Simulation summary

| compound | space group | case | functional | remark | result | measured |
|---|---|---|---|---|---|---|
| scheelite hafnium germanate | - | - | PBEsol | - | average volume per atom 10.2 Å³/atom | volume = 10.34 Å³/atom (diffraction) |
| In3GaSe3S | No. 156 | +1.2% biaxial strain in the (0001) plane | PET-OMat-S+D3(BJ) (machine-learned potential) | without LO-TO splitting | highest Γ-point phonon frequency 269 cm-1 | - |
| W6PtAl | No. 115 | - | EAM (force field) | - | c44 102.6 GPa | - |
| GeGaSbTe4 | - | freestanding sheet, +3.6% biaxial strain in its plane | RPBE+SOC | doubtful | VBM depth below vacuum 5.05 eV | - |
| InAl3P2As2 | No. 6 | - | PBE | doubtful | total (electronic + ionic) dielectric constant 12.2 | - |
| marcasite-type ruthenium diarsenide | - | - | PBEsol | - | a-axis lattice constant 5.431 Å; b lattice parameter 6.171 Å; c-axis length 2.967 Å; mass per unit volume 8.380 g/cm3; nearest-neighbor distance averaged over all atoms 2.435 Å; minimum distance from Ru to its nearest neighbors 2.435 Å | a = 5.41, b = 6.17 Å (on the paper's own axes), density = 8.25 g/cm³ (marcasite, from X-ray cell) |
| cesium strontium fluoride | No. 221 | - | WC | without LO-TO splitting | highest Γ-point phonon frequency 369 cm-1 | - |
| α-zirconium | - | - | PBE | without LO-TO splitting | highest Γ-point phonon frequency 150 cm-1 | - |